cubic K2TaNbO6 (No. 225), Mg_K, substitution level 1/6 by PBE -> lattice parameter a 8.036 angstrom, ⟨d⟩ from the doped site to its 12 NNs 2.771 angstrom, lattice volume change on a per-atom basis -0.692 %
wurtzite Si0.5Ge0.5 by PBEsol -> lattice parameter a 3.901 angstrom, lattice parameter c 6.439 angstrom, density 3.942 g cm⁻³, nearest-neighbor distance averaged over all atoms 2.393 angstrom, shortest distance between non-H atoms 2.393 angstrom
C54 titanium disilicide (No. 70), Nb_Ti, substitution level 1/12 by PBE -> lattice parameter a 4.812 angstrom, unit-cell edge length b 8.272 angstrom, lattice parameter c 8.570 angstrom, ⟨d⟩ from the doped site to its 10 NNs 2.706 angstrom, lattice volume change on a per-atom basis 0.331 %
hexagonal Au2InGa2 (No. 194) by r²SCAN -> lattice parameter a 4.243 angstrom, lattice parameter c 12.97 angstrom; vs expt.: a = 4.21, c = 12.986 Å (single crystal, 293 K, single-crystal X-ray diffraction)